Calculated properties

| Formula | Space group | Case | Method | Remark | Result | expt. |
|---|---|---|---|---|---|---|
| aluminum titanium nitride Al2TiN3 | P-3m1 | double counting: following, bands: pbesol, kelvin: 600 | PBEsol+DMFT at 600 K, paramagnetic | - | charge gap of the paramagnetic DMFT solution 0.0 eV; effective mass enhancement from dynamical mean-field theory 1.25; DMFT electronic specific heat coefficient per formula unit 3.4 mJ/(mol K²); local magnetic moment at long times in dynamical mean-field theory 0.15 μ_B; instantaneous local moment (DFT+DMFT) 1.438 μ_B | - |
| calcium iron boride CaFe4B4 | P42/n | - | r²SCAN+DMFT at 600 K with a fixed double counting, paramagnetic | - | charge gap of the paramagnetic DMFT solution 0.0 eV | - |
| Cu2Sb-type manganese aluminum germanide | P4/nmm | - | PBEsol+DMFT at 600 K with a fixed double counting, paramagnetic | - | charge gap of the paramagnetic DMFT solution 0.0 eV; largest DMFT instantaneous on-site magnetic moment (z component) 2.71 μ_B; maximum persistent local magnetic moment along one axis in the paramagnetic state (DMFT) 2.15 μ_B | band gap 0 eV (metallic, no gap) |
| hafnium titanium nitride Hf3TiN4 | Cmmm | double counting: following, bands: pbesol, kelvin: 600 | PBEsol+DMFT at 600 K, paramagnetic | - | charge gap of the paramagnetic DMFT solution 0.0 eV; effective mass enhancement from dynamical mean-field theory 1.15; DMFT electronic specific heat coefficient per formula unit 8.0 mJ/(mol K²); local magnetic moment at long times in dynamical mean-field theory 0.20 μ_B; instantaneous local moment (DFT+DMFT) 1.461 μ_B | - |
| Fe-Ga-Al compound Fe3GaAl2 | Pmmm | - | r²SCAN+DMFT at 600 K with a fixed double counting, paramagnetic | - | charge gap of the paramagnetic DMFT solution 0.0 eV | - |
| Ho-Fe-Al compound HoFeAl5 | P4/mmm | - | PBEsol+DMFT at 600 K with a fixed double counting, paramagnetic | 4f levels left out; 4f moments left out | charge gap of the paramagnetic DMFT solution 0.0 eV; effective mass enhancement from dynamical mean-field theory 1.30; DMFT electronic specific heat coefficient per formula unit 8.8 mJ/(mol K²); largest DMFT instantaneous on-site magnetic moment (z component) 1.70 μ_B; maximum persistent local magnetic moment along one axis in the paramagnetic state (DMFT) 0.30 μ_B | - |
| Ta-Mn-Pt compound TaMnPt6 | P4/mmm | - | r²SCAN+DMFT at 600 K with a fixed double counting, paramagnetic | - | charge gap of the paramagnetic DMFT solution 0.0 eV; largest DMFT instantaneous on-site magnetic moment (z component) 4.20 μ_B; maximum persistent local magnetic moment along one axis in the paramagnetic state (DMFT) 4.12 μ_B | - |
| titanium tin antimonide Ti4SnSb | P-6m2 | double counting: fixed, bands: r2scan, kelvin: 600 | r²SCAN+DMFT at 600 K with a fixed double counting, paramagnetic | - | charge gap of the paramagnetic DMFT solution 0.0 eV; effective mass enhancement from dynamical mean-field theory 1.32; local magnetic moment at long times in dynamical mean-field theory 0.28 μ_B; instantaneous local moment (DFT+DMFT) 1.661 μ_B | - |
| Ti-Fe-Al compound Ti2Fe4Al3 | R-3m | double counting: fixed, bands: r2scan, kelvin: 600 | r²SCAN+DMFT at 600 K with a fixed double counting, paramagnetic | - | charge gap of the paramagnetic DMFT solution 0.0 eV; effective mass enhancement from dynamical mean-field theory 1.40; DMFT electronic specific heat coefficient per formula unit 26.5 mJ/(mol K²); maximum persistent local magnetic moment along one axis in the paramagnetic state (DMFT) 0.40 μ_B; largest DMFT instantaneous on-site magnetic moment (z component) 1.66 μ_B | - |
| YMoO3 | Pnma | u: 3.5, double counting: following, bands: r2scan, kelvin: 600 | r²SCAN+DMFT at 600 K with U = 3.5 eV, paramagnetic | - | charge gap of the paramagnetic DMFT solution 1.34 eV; maximum persistent local magnetic moment along one axis in the paramagnetic state (DMFT) 2.65 μ_B; largest DMFT instantaneous on-site magnetic moment (z component) 2.84 μ_B | - |
| iron zinc germanide Fe9ZnGe2 | I4/mmm | - | PBEsol+DMFT at 600 K with a fixed double counting, paramagnetic | - | charge gap of the paramagnetic DMFT solution 0.0 eV; largest DMFT instantaneous on-site magnetic moment (z component) 2.51 μ_B; maximum persistent local magnetic moment along one axis in the paramagnetic state (DMFT) 2.16 μ_B | - |
| KSbO3-type Ir3La3O11 | - | double counting: following, kelvin: 600 | r²SCAN+DMFT at 600 K, paramagnetic | - | charge gap of the paramagnetic DMFT solution 0.0 eV | Ir3La3O11 (Pn-3): band gap 0.04 eV (single crystal, thermal activation of resistivity) |
| manganese iron silicide Mn3FeSi4 | R3 | double counting: fixed, bands: r2scan, kelvin: 600 | r²SCAN+DMFT at 600 K with a fixed double counting, paramagnetic | - | charge gap of the paramagnetic DMFT solution 0.0 eV; maximum persistent local magnetic moment along one axis in the paramagnetic state (DMFT) 0.53 μ_B; largest DMFT instantaneous on-site magnetic moment (z component) 1.89 μ_B | - |
| NiNb3S6 | P6322 | - | PBEsol+DMFT at 600 K with a fixed double counting, paramagnetic | - | charge gap of the paramagnetic DMFT solution 0.0 eV; effective mass enhancement from dynamical mean-field theory 1.65; DMFT electronic specific heat coefficient per formula unit 42.5 mJ/(mol K²); largest DMFT instantaneous on-site magnetic moment (z component) 1.68 μ_B; maximum persistent local magnetic moment along one axis in the paramagnetic state (DMFT) 0.61 μ_B | band gap 0 eV (metallic, no gap) |
| 1T-NiLi2O2 | - | double counting: following, bands: r2scan, kelvin: 600 | r²SCAN+DMFT at 600 K with no U on the anions, paramagnetic | - | charge gap of the paramagnetic DMFT solution 4.36 eV; maximum persistent local magnetic moment along one axis in the paramagnetic state (DMFT) 1.84 μ_B; largest DMFT instantaneous on-site magnetic moment (z component) 1.88 μ_B | - |
| tantalum iron boride TaFeB | P-62m | - | r²SCAN+DMFT at 600 K with a fixed double counting, paramagnetic | - | charge gap of the paramagnetic DMFT solution 0.0 eV; largest DMFT instantaneous on-site magnetic moment (z component) 1.71 μ_B; maximum persistent local magnetic moment along one axis in the paramagnetic state (DMFT) 0.39 μ_B | - |